Computed values

Q: What does r2SCAN+rVV10 give for rhombohedral Ca2GeI6 (space group R-3, No. 148)?
A: The calculated Eg is 3.51 eV.

Experiment gives Ba0.5Sr0.5TiO3 (alloy, Pm-3m) an optical gap of 3.05 eV (film, spin-coated at 5500 rpm on Si, annealed at 850 C, Tauc plot from reflectance).
Q: What does DD-r2SCANH with spin-orbit coupling give for BaSrTi2O6 (space group Pmm2)?
A: The calculated Eg is 3.96 eV.

Q: What does DFT-r2SCAN give for orthorhombic Al2ReV2Si4 (space group C222, No. 21)?
A: The calculated Eg is 0.00 eV.

Task: estimate the DFT-HSE06 result for tetragonal TaLa2ON3 (space group I4mm, No. 107).
Answer: calculated Eg 1.46 eV

Q: What does GW (G0W0 from r2SCAN) give for orthorhombic lead formate (Pb(HCO2)2) (space group Imm2, No. 44) (start: r²SCAN)?
A: The calculated Eg is 6.19 eV.

Q: What does DFT-HSE06 give for tetragonal Rb2N3Cl (space group I4/mmm, No. 139)?
A: The calculated Eg is 5.73 eV.

Task: estimate the DFT-HSE06 result for monoclinic SbS2 (space group C2/m, No. 12).
Answer: calculated Eg 1.35 eV

Q: What does DFT-r2SCAN give for tetragonal BiCa (space group P4/mmm, No. 123)?
A: The calculated Eg is 0.00 eV.

Task: estimate the DFT-HSE06 result for Ru2P (space group Pnma).
Answer: calculated Eg 0.00 eV

Q: What does DFT-r2SCAN give for orthorhombic TiZr2N3 (space group Immm, No. 71)?
A: The calculated Eg is 0.00 eV.

Task: estimate the DFT-HSE06 result for cubic PbCaLi2F6 (space group Fm-3m, No. 225).
Answer: calculated Eg 6.53 eV

Task: estimate the DFT-r2SCAN result for cubic IrCaKH6 (space group F-43m, No. 216).
Answer: calculated Eg 3.61 eV

Task: estimate the DFT-HSE06 result for benitoite-type ZnKP3O9.
Answer: calculated Eg 6.68 eV

Q: What does DFT-HSE06 give for rhombohedral RbClF6 (space group R-3, No. 148)?
A: The calculated Eg is 4.59 eV.

Task: estimate the r2SCAN+rVV10 result for orthorhombic AuAgCs3I5 (space group Pnma, No. 62).
Answer: calculated Eg 2.73 eV

Q: What does GW (G0W0 from r2SCAN) give for defect chalcopyrite CdGa2Te4 (space group I-4) (start: r²SCAN)?
A: The calculated Eg is 2.27 eV.

Task: estimate the DFT-PBEsol result for cubic SnIr (space group P213, No. 198).
Answer: calculated Eg 0.00 eV

Task: estimate the GW (G0W0 from r2SCAN) result for monoclinic AgCdN3O6 (space group C2, No. 5).
Answer: calculated Eg 4.38 eV

Task: estimate the G0W0 with spin-orbit coupling result for Ba4N2IBr (space group R-3m).
Answer: calculated Eg 2.08 eV

Q: What does DFT-PBEsol give for hexagonal WVP2 (space group P63/mmc, No. 194)?
A: The calculated Eg is 0.00 eV.

Task: estimate the r2SCAN+D4 result for orthorhombic TiGe2TeF6 (space group Amm2, No. 38).
Answer: calculated Eg 0.77 eV

Task: estimate the DFT-HSE06 result for tetragonal neodymium oxybromide (NdOBr) (space group P4/nmm, No. 129) (remark: 4f levels left out).
Answer: calculated Eg 5.68 eV

Q: What does DFT-r2SCAN give for orthorhombic NbTi2Sb (space group Ama2, No. 40)?
A: The calculated Eg is 0.00 eV.

Q: What does DFT-HSE06 give for tetragonal Sn4CuTlTe5 (space group I-4, No. 82)?
A: The calculated Eg is 0.66 eV.

Task: estimate the DFT-r2SCAN result for cubic InZrLi2 (space group Fm-3m, No. 225).
Answer: calculated Eg 0.00 eV

Q: What does PBE+U give for rhombohedral Mn2MgF6 (space group R3, No. 146)?
A: The calculated Eg is 4.18 eV.

Q: What does optB86b-vdW give for tetragonal AuAgBr4 (space group I4/mcm, No. 140)?
A: The calculated Eg is 0.54 eV.

As measured, TlInS2 (monoclinic layered, C2/c) has a band gap of 2.23 eV (300 K, optical measurements).
Task: estimate the DFT-HSE06 result for thallium indium disulfide-III (space group P63/mmc, No. 194).
Answer: calculated Eg 0.97 eV

Q: What does DFT-HSE06 give for monoclinic polonium dibromide (PoBr2) (space group P21/c, No. 14)?
A: The calculated Eg is 1.25 eV.

Q: What does G0W0 with spin-orbit coupling give for K2RuPbH6 (space group Fm-3m)?
A: The calculated Eg is 1.08 eV.

Task: estimate the r2SCAN+rVV10 result for monoclinic CdNO3Br (space group P21, No. 4).
Answer: calculated Eg 3.20 eV

Task: estimate the DFT-HSE06 result for orthorhombic Mo3Se2S4 (space group Cmcm, No. 63).
Answer: calculated Eg 1.37 eV